Task: estimate the DFT (PBEsol) result for PbZnTe2 (I4/mcm).
Answer: ρ 8.187 g/cm³, mean nearest-neighbour (NN) spacing 3.162 Å, lattice parameter a 7.495 Å, unit-cell parameter c 7.622 Å and mean distance between the lead site and the 4 closest atoms 3.126 Å

Q: What does DFT (PBE) give for Zn2SeTe (P-4m2)?
A: The ρ is 5.296 g/cm³, the mean nearest-neighbour (NN) spacing is 2.550 Å, the lattice parameter a is 4.221 Å, the unit-cell parameter c is 5.937 Å and the mean distance between the zinc site and the 4 closest atoms is 2.582 Å.

Q: What does DFT (PBE) give for Y2GeHfO7 (Cm)?
A: The ρ is 5.277 g/cm³, the mean nearest-neighbour (NN) spacing is 1.926 Å, the lattice parameter a is 6.925 Å, the b is 9.407 Å, the unit-cell parameter c is 5.336 Å and the interaxial angle β in the conventional cell is 101.6 degrees.

Task: estimate the PBE+D3(BJ) result for ZrPtSe4 (P2/m).
Answer: ρ 7.499 g/cm³, mean nearest-neighbour (NN) spacing 2.583 Å, lattice parameter a 5.892 Å, b 3.753 Å, unit-cell parameter c 6.039 Å and interaxial angle β in the conventional cell 92.98 degrees

Task: estimate the DFT (PBE) result for Sr2ZrTiO6 (P4/mmm).
Answer: ρ 5.073 g/cm³, mean nearest-neighbour (NN) spacing 2.155 Å, lattice parameter a 4.076 Å, unit-cell parameter c 8.083 Å and mean distance between the strontium site and the 12 closest atoms 2.875 Å

Task: estimate the DFT (PBE) result for Mn5Si3-type Zr5Si3.
Answer: ρ 5.804 g/cm³, mean nearest-neighbour (NN) spacing 2.752 Å, lattice parameter a 8.000 Å, unit-cell parameter c 5.579 Å and mean radius of the first coordination shell around the zirconium site 3.128 Å
When it is measured, the density is 6.01 g/cm³ (impurity-stabilised (C, N, B or O)) and a = 7.903, c = 5.581 Å.

Q: What does r2SCAN meta-GGA give for WMoPtSi3 (Amm2)?
A: The ρ is 10.91 g/cm³, the mean nearest-neighbour (NN) spacing is 2.561 Å, the lattice parameter a is 4.521 Å, the b is 4.525 Å, the unit-cell parameter c is 8.321 Å and the mean distance between the platinum site and the 10 closest atoms is 2.693 Å.

Task: estimate the rVV10 result for Sn5Pb3O8 (P4mm).
Answer: ρ 7.131 g/cm³, mean nearest-neighbour (NN) spacing 2.289 Å, lattice parameter a 3.950 Å, unit-cell parameter c 20.04 Å and mean distance between the lead site and the 2 closest atoms 2.344 Å

Task: estimate the r2SCAN meta-GGA result for MgZn2 (C2/c).
Answer: ρ 5.282 g/cm³, mean nearest-neighbour (NN) spacing 2.720 Å, lattice parameter a 8.475 Å, b 4.744 Å, unit-cell parameter c 5.761 Å and interaxial angle β in the conventional cell 122.6 degrees
Experiment gives MgZn2 (η', distorted Ni2In (B8_2) type, P21/m) a density of 4.34 g/cm³ (density from lattice constants, precipitate in Al-Zn-Mg alloy, electron diffraction).

Task: estimate the r²SCAN+rVV10 result for Sn2Re2SeTe7 (P3m1).
Answer: ρ 7.882 g/cm³, mean nearest-neighbour (NN) spacing 2.829 Å, lattice parameter a 3.687 Å, unit-cell parameter c 28.32 Å and mean distance between the tin site and the 6 closest atoms 3.007 Å

Q: What does DFT (PBE) give for Mn2Pt2GaBi (R3m) (spins alternating (10-10) planes)?
A: The ρ is 10.76 g/cm³ and the mean nearest-neighbour (NN) spacing is 2.598 Å.

Q: What does DFT (PBE) give for Ru2Cu (P4/mmm)?
A: The ρ is 9.454 g/cm³, the mean nearest-neighbour (NN) spacing is 2.495 Å, the lattice parameter a is 4.317 Å, the unit-cell parameter c is 2.504 Å and the mean distance between the ruthenium site and the 4 closest atoms is 2.495 Å.

Task: estimate the DFT (PBEsol) result for geikielite (magnesium titanium trioxide).
Answer: ρ 3.912 g/cm³, mean nearest-neighbour (NN) spacing 1.899 Å, lattice parameter a 5.050 Å, unit-cell parameter c 13.86 Å and mean distance between the titanium site and the 6 closest atoms 1.978 Å
Measurements on it find a density of 3.895 g/cm³ (geikielite, 299 K, X-ray cell volume) and a = 5.055, c = 13.894 Å (ilmenite-type rhombohedral, powder XRD).

Q: What does DFT (PBE) give for GaAl3O6 (R32)?
A: The ρ is 4.504 g/cm³, the mean nearest-neighbour (NN) spacing is 1.894 Å, the lattice parameter a is 4.875 Å and the unit-cell parameter c is 26.51 Å.

Task: estimate the DFT (PBE) result for Sr2ZrHfO6 (Pmm2).
Answer: ρ 6.234 g/cm³, mean nearest-neighbour (NN) spacing 2.192 Å, lattice parameter a 4.150 Å, b 8.304 Å, unit-cell parameter c 4.181 Å and mean distance between the hafnium site and the 5 closest atoms 2.065 Å

Q: What does rev-vdW-DF2 give for MoReS4 (P-6m2)?
A: The ρ is 6.428 g/cm³, the mean nearest-neighbour (NN) spacing is 2.408 Å, the lattice parameter a is 3.174 Å, the unit-cell parameter c is 12.15 Å and the mean distance between the sulfur site and the 3 closest atoms is 2.408 Å.

Task: estimate the DFT (PBEsol) result for cinnabar-phase mercury(II) selenide.
Answer: ρ 10.06 g/cm³, mean nearest-neighbour (NN) spacing 2.777 Å, lattice parameter a 4.026 Å, unit-cell parameter c 9.862 Å and mean distance between the selenium site and the 6 closest atoms 2.849 Å
Measurements on HgSe (F-43m) find a density of 8.25 g/cm³ (300 K).

Q: What does DFT (PBE) give for IrAl (P3m1)?
A: The ρ is 12.44 g/cm³, the mean nearest-neighbour (NN) spacing is 2.561 Å, the lattice parameter a is 2.864 Å, the unit-cell parameter c is 16.48 Å and the mean distance between the iridium site and the 12 closest atoms is 2.754 Å.
Experimentally, IrAl (Pm-3m) has a density of 13.709 g/cm³ (X-ray).

Task: estimate the r2SCAN meta-GGA result for Ba2TiRuO6 (Fm-3m).
Answer: ρ 6.758 g/cm³, mean nearest-neighbour (NN) spacing 2.155 Å, lattice parameter a 7.993 Å and mean distance between the barium site and the 12 closest atoms 2.826 Å

Task: estimate the DFT (PBE) result for In5As4Sb (R3m).
Answer: ρ 5.335 g/cm³, mean nearest-neighbour (NN) spacing 2.694 Å, lattice parameter a 4.442 Å, unit-cell parameter c 54.41 Å and mean distance between the indium site and the 4 closest atoms 2.721 Å

Task: estimate the DFT (PBEsol) result for Cd10SSe8Te (Cm).
Answer: ρ 5.595 g/cm³, mean nearest-neighbour (NN) spacing 2.622 Å, lattice parameter a 30.72 Å, b 4.324 Å, unit-cell parameter c 8.648 Å and interaxial angle β in the conventional cell 98.08 degrees

Task: estimate the PBE+D3(BJ) result for cadmium difluoride (P4_2/mnm).
Answer: ρ 5.309 g/cm³ and lattice parameter a 5.144 Å
In experiments on CdF2 (Fm-3m), the density is 6.33 g/cm³ (298 K).

Q: What does DFT (PBE) give for Pb4HgSeTe4 (R3m)?
A: The ρ is 8.049 g/cm³, the mean nearest-neighbour (NN) spacing is 3.108 Å, the lattice parameter a is 4.558 Å, the unit-cell parameter c is 55.69 Å and the mean distance between the mercury site and the 6 closest atoms is 3.092 Å.

Task: estimate the DFT (PBEsol) result for B4PSb3 (Cm).
Answer: ρ 5.638 g/cm³, mean nearest-neighbour (NN) spacing 2.110 Å, lattice parameter a 13.27 Å, b 3.559 Å, unit-cell parameter c 6.173 Å and interaxial angle β in the conventional cell 117.4 degrees

Task: estimate the DFT (PBEsol) result for LuScNi4O8 (C2/m).
Answer: ρ 6.443 g/cm³, mean nearest-neighbour (NN) spacing 1.908 Å, lattice parameter a 15.55 Å, b 3.352 Å, unit-cell parameter c 5.809 Å and interaxial angle β in the conventional cell 97.22 degrees

Q: What does DFT (PBEsol) give for vanadium metal (Im-3m) (ε_biax = +1% in the (110) plane)?
A: The ρ is 6.493 g/cm³, the mean nearest-neighbour (NN) spacing is 2.547 Å, the shortest V nearest-neighbour distance is 2.547 Å, the largest V–ligand distance in the first coordination shell is 2.588 Å and the strain perpendicular to the (110) plane is -1.389 %.
Experiment gives unstrained V (bcc, Im-3m) a density of 6.12 g/cm³ (293 K).

Q: What does PBE+D3(BJ) give for Sb3B5N8 (P3m1)?
A: The ρ is 4.684 g/cm³, the mean nearest-neighbour (NN) spacing is 1.783 Å, the lattice parameter a is 2.752 Å, the unit-cell parameter c is 28.72 Å and the mean radius of the first coordination shell around the antimony site is 2.160 Å.

Q: What does r2SCAN meta-GGA give for LiF (Fm-3m)?
A: The ρ is 2.735 g/cm³, the mean nearest-neighbour (NN) spacing is 1.989 Å, the lattice parameter a is 3.979 Å and the mean distance between the fluorine site and the 6 closest atoms is 1.989 Å.
In experiments on LiF (Fm-3m), the density is 2.639 g/cm³ (single crystal, 298 K) and a = 4.01 Å.

Q: What does rev-vdW-DF2 give for PbInNH2 (P-6m2)?
A: The ρ is 5.987 g/cm³, the mean nearest-neighbour (NN) spacing is 2.239 Å, the lattice parameter a is 3.544 Å, the unit-cell parameter c is 8.618 Å and the mean distance between the lead site and the 6 closest atoms is 2.367 Å.

Q: What does DFT (PBEsol) give for CaMgCrO4 (Fmm2) (remark: not the ground state)?
A: The ρ is 3.932 g/cm³, the mean nearest-neighbour (NN) spacing is 1.928 Å, the lattice parameter a is 5.172 Å, the b is 5.174 Å, the unit-cell parameter c is 11.39 Å and the mean distance between the chromium site and the 6 closest atoms is 1.864 Å.

Task: estimate the r2SCAN meta-GGA result for Mg2SnSiO6 (Cm).
Answer: ρ 4.178 g/cm³, mean nearest-neighbour (NN) spacing 1.831 Å, b 3.040 Å, unit-cell parameter c 5.793 Å, interaxial angle β in the conventional cell 99.79 degrees and mean distance between the tin site and the 4 closest atoms 1.936 Å

Q: What does DFT (PBE) give for ZrSi (Cmmm)?
A: The ρ is 5.430 g/cm³, the mean nearest-neighbour (NN) spacing is 2.741 Å, the lattice parameter a is 3.927 Å, the b is 4.857 Å, the unit-cell parameter c is 3.825 Å and the mean distance between the zirconium site and the 12 closest atoms is 2.985 Å.
As measured, ZrSi (B27 orthorhombic, Pnma) has a density of 5.56 g/cm³.